Calculations on Ba$_3$Sc$_2$Bi$_4$ (No. 12) with GGA-PBEsol yield a compression modulus of 26 GPa.
With HSE06 hybrid DFT, we obtain for Zn substituting for Al (site 3 of 3) in Sr2Au3AgAl4 (C222) (1 in 12) a substitution energy of 0.28 eV.
Calculations on TiNiSi$_2$(100) (No. 129) (10.7 Å film) with HSE06 hybrid DFT (remark: doubtful: it includes the strain energy of another functional's geometry) yield a surface energy σ of 2.21 J/m^2.
Calculations on W2Sn2TeS7 (P1) with BEEF-vdW yield an electronic density of states near the Fermi level (within about 0.4 eV) of 0.380 states/eV per atom.
Calculations on Ti$_6$Bi$_2$P(10$\bar{1}$0) (No. 189) (12.5 Å film) with r2SCAN meta-GGA yield an electronic density of states near the Fermi level (within about 0.2 eV) of 0.827 states/eV per atom.
Calculations on TiAl$_2$(001) (No. 141) (18.1 Å film) with r2SCAN meta-GGA yield an average nearest-neighbour interatomic distance of 2.724 Å, a separation of the film's two opposite outermost atomic planes of 16.27 Å and a shortest interatomic contact of 2.687 Å.
Calculations on the neutral point defect V$_{Se}$ (site 1 of 2) in Pd$_3$Se$_4$ (No. 166) (28-atom cell, Pd-rich) with r2SCAN+rVV10 yield a formation enthalpy of 1.15 eV.
With GGA-PBEsol, we obtain for NbGe$_2$(0001) (No. 181) (13.5 Å film) a calculated E$_g$ of 0.00 eV. When bulk NbGe2 (P6222) is measured, the band gap is 0 eV (a metal, no gap).